DFT results

Ag2ClI (R-3m) was studied in RPBE, where its effective mass of electrons equals 0.21 m_0. Within DFT (PBE), SnSiO4 (F-43m, No. 216) is found to have an effective mass of electrons of 0.46 m_0. Experimentally, Bi2S3 (Pnma) has an electron mass of 0.76 m_e (polycrystal, 3.4e+19 carriers per cm³, 295 K). Within DFT (LDA), bismuth sulfide (Pnma, No. 62) (+2% uniaxial strain along [010], other dimensions held) is found to have an effective mass of electrons of 0.39 m_0. GeSiN2O (P21) (+1.5% biaxial strain in the (100) plane, other dimensions held) was studied in DFT (PBE), where its effective mass of electrons equals 0.41 m_0. Pb2HfSnO6 (I4mm, No. 107) (at 2 GPa) was studied in AM05, where its effective mass of electrons equals 0.31 m_0. Within DFT (PBEsol), a sheet of GaTe is found to have an effective mass of electrons of 0.27 m_0. MnBiS2Cl (C2/m, No. 12) (+2% biaxial strain in the (001) plane) was studied in DFT (PBEsol) (remark: doubtful: the gap is so narrow that the bands may be inverted), where its effective mass of electrons equals 0.62 m_0. Within rVV10, In4AlP5 (Imm2, No. 44) (-0.8% biaxial strain in the (100) plane) is found to have an effective mass of electrons of 0.07 m_0. Zr3Ge3N8 (R3, No. 146) (-1% biaxial strain in the (0001) plane) was studied in GLLB-SC, where its effective mass of electrons equals 0.95 m_0. When InSe (phase not stated) is measured, the electron mass is 0.143 m_e. Within PBE+D3(BJ), monoclinic indium monoselenide is found to have an effective mass of electrons of 0.22 m_0. Within DFT (PBE), LaZrNO2 (Pmma, No. 51) is found to have an effective mass of electrons of 0.51 m_0. Sb2WO6 (Aea2, No. 41) was studied in DFT (PBEsol) (remark: doubtful), where its effective mass of electrons equals 1.28 m_0. BaCaZr2O6 (P4/mmm, No. 123) (at 3 GPa) was studied in DFT (PBE), where its effective mass of electrons equals 0.50 m_0. YSc2GaN4 (Cm) was studied in DFT (PBEsol), where its effective mass of electrons equals 0.30 m_0. Pb2SSe (P-3m1, No. 164) was studied in DFT (PBEsol), where its effective mass of electrons equals 0.23 m_0. ilmenite-type MnNiO3 (+4.5% uniaxial strain along [1-100]) was studied in DFT (PBE) (remark: not the ground state; doubtful: the gap is so narrow that the bands may be inverted), where its effective mass of electrons equals 2.34 m_0. ZnMgBr2I2 (Pmm2, No. 25) was studied in PBE+D3(BJ), where its effective mass of electrons equals 0.31 m_0. SrMgCl4 (Cmc21, No. 36) was studied in DFT (PBE), where its effective mass of electrons equals 0.39 m_0. Within DFT (PBE), W2Mo2STe7 (Cm, No. 8) is found to have an effective mass of electrons of 0.59 m_0. Cd3SSe2 (R3, No. 146) (+3% biaxial strain in the (0001) plane) was studied in PBE+D3(BJ), where its effective mass of electrons equals 0.07 m_0. Within DFT (PBEsol), KLaHf2O6 (Pmm2, No. 25) is found to have an effective mass of electrons of 0.63 m_0. tetragonal lead titanate was studied in TPSS (remark: doubtful), where its effective mass of electrons equals 0.82 m_0. Within DFT (PBE), a 2D sheet of Sn3Se5S (+2% biaxial strain in its plane) is found to have an effective mass of electrons of 0.35 m_0. A sheet of SnCdS2 was studied in DFT (PBEsol), where its effective mass of electrons equals 0.36 m_0.